When Ti4MoC4 [I4/m, no. 87] is calculated with DFT (r2SCAN), the mean atomic volume is 11 Å3/atom.

When SrLaTe2 [P-3m1, no. 164] is calculated with DFT (r2SCAN), the mean atomic volume is 36 Å3/atom.

We ran r²SCAN+U on Al3CrO6 [R3, no. 146] and found that its mean atomic volume is 9 Å3/atom.

We ran hybrid DFT (HSE06) on Ba5Pt2O9 [P321, no. 150] and found that its mean atomic volume is 17 Å3/atom.

When Ge8Te7Se [R3m, no. 160] is calculated with r²SCAN+rVV10, the mean atomic volume is 27 Å3/atom.

We ran DFT (r2SCAN) on Mn2Co3Al [Cmmm] and found that its mean atomic volume is 11 Å3/atom.

Experiment gives KCl (Fm-3m) a volume of 31.15 Å³/atom (diffraction). When KCl is calculated with DFT (r2SCAN), the mean atomic volume is 31 Å3/atom.

We ran DFT (r2SCAN) on La2Mn3CuGe4 [P-4m2, no. 115] and found that its mean atomic volume is 19 Å3/atom.

We ran DFT (r2SCAN) on B2 TaMo and found that its mean atomic volume is 17 Å3/atom.

As measured, SrCO3 (Pnma) has a volume of 12.95 Å³/atom (diffraction). We ran DFT (r2SCAN) on calcite-type SrCO3 [R-3c] and found that its mean atomic volume is 14 Å3/atom.

In experiments on AgInTe2 (I-42d), the volume is 33.02 Å³/atom (diffraction). When AgInTe2 [I-42d, no. 122] is calculated with DFT (r2SCAN), the mean atomic volume is 34 Å3/atom.

When Ba3(PSe4)(PO4) [P-1, no. 2] is calculated with DFT (r2SCAN), the mean atomic volume is 23 Å3/atom.